DFT results

We ran DFT-PBEsol on intermetallic TaRu2 (P-6m2, hexagonal) and found that its C33 is 513.9 GPa, its C44 is 33.31 GPa, its orientationally averaged unscreened plasma frequency is 5.718 eV, its ω_p (basal plane) is 6.498 eV, its ħω_p,c is 3.694 eV and its ρ_0λ averaged over transport directions is 7.909 10⁻¹⁶ Ω m². When B2NP (P-4m2, tetragonal) (-2% isotropic strain within the (001) plane) is calculated with DFT-r2SCAN, the strain perpendicular to the (001) plane is 0.853 %. We ran DFT-PBEsol on intermetallic YRhIn2 (Cmcm, orthorhombic) (ε_biax = +1.6% in the (100) plane, all other strains zero) and found that its electronic density of states near the Fermi level (within about 0.2 eV) is 0.568 states/eV per atom, its energy difference ΔE with respect to the unstrained lattice is 6.660 meV/atom and its average in-plane stress (σ_xx + σ_yy)/2 (tensile > 0) is 2.986 GPa. We ran SevenNet-l3i5 (machine-learned potential) on LuLaC2 (lutetium lanthanum carbide) (R-3m, rhombohedral) and found that its volume per atom is 17.5 Å³ per atom. Experimentally, SrI2 (Pbca) has a density of 4549 kg/m³ (298 K). We ran DFT-r2SCAN on strontium diiodide (P-62m, hexagonal) and found that its crystallographic density D_x is 4.896 g/cm³, its mean nearest-neighbour distance is 3.450 angstrom, its a-axis length is 8.908 angstrom, its length of lattice vector c is 5.056 angstrom and its average distance from the Sr site to its 9 nearest neighbors is 3.552 angstrom. Measurements on unstrained TaCo3 (Pm-3m) find a volume of 12.36 Å³/atom (diffraction). When L12 TaCo3 (Pm-3m) (+1.6% biaxial strain in the (111) plane) is calculated with mBEEF, the volume per atom is 11.7 Å³ per atom. We ran MACE-MPA-0 (machine-learned potential) on BaIn2Se3Te (C2, monoclinic) and found that its enthalpy of formation is -0.95 eV per atom. We ran DFT-HSE06 on MnPtCu2 (I4/mmm) and found that its electronic density of states near the Fermi level (within about 0.2 eV) is 0.269 states/eV per atom, its DOS spin polarization near E_F is -24.64 % and its highest spin magnetic moment among all atomic sites is 4.370 μ_B. We ran PET-OMAD-S (machine-learned potential) on orthorhombic gallium sesquiselenide and found that its lowest zone-center optical phonon frequency (negative if imaginary) is -39.19 cm-1. In the lab, unstrained MgO (Fm-3m) shows a band gap of 7.8 eV (direct). When rock-salt magnesium monoxide (+1% [001] uniaxial strain) is calculated with GW (G0W0@HSE06), the computed minimum direct band gap is 8.101 eV. When HfZrTa2V4Ge4 (I4mm) is calculated with WC (remark: doubtful: it includes the strain energy of another functional's geometry), the enthalpy of formation is -0.56 eV per atom. We ran AM05 on SrZn3O4 (Pm-3m) (remark: without LO-TO splitting) and found that its highest-frequency Γ mode without LO–TO splitting is 592 cm-1. We ran DFT-PBEsol on KLiMg2As2 (potassium lithium magnesium arsenide) (P4mm, tetragonal) and found that its enthalpy of formation is -0.61 eV per atom. When intermetallic W2IrCo (P4/mmm, tetragonal) is calculated with BEEF-vdW (remark: without LO-TO splitting), the highest-frequency Γ mode without LO–TO splitting is 253 cm-1. When K2Ag2ZrSe4 (potassium silver zirconium selenide) (C2/m, monoclinic) is calculated with DFT-PBEsol, the VRH shear modulus G is 19.67 GPa, the Hill-averaged Young's modulus is 50.05 GPa, the Poisson's ratio ν_H in the Hill approximation is 0.272, the longitudinal acoustic velocity (polycrystalline average) is 3.453 km s⁻¹, the v_t (polycrystal) is 1.932 km s⁻¹ and the elastic Debye temperature θ_D is 220.3 K. We ran DFT-PBEsol on Be2CdZn2S5 (beryllium cadmium zinc sulfide) (R3m, rhombohedral) (at a pressure of 16 GPa) and found that its lowest zone-center optical phonon frequency (negative if imaginary) is 22.66 cm-1, its direction-averaged optical dielectric constant is 6.199, its long-wavelength index of refraction (isotropic average) is 2.490 and its birefringence n_∥ − n_⊥ relative to the optic axis is 0.125.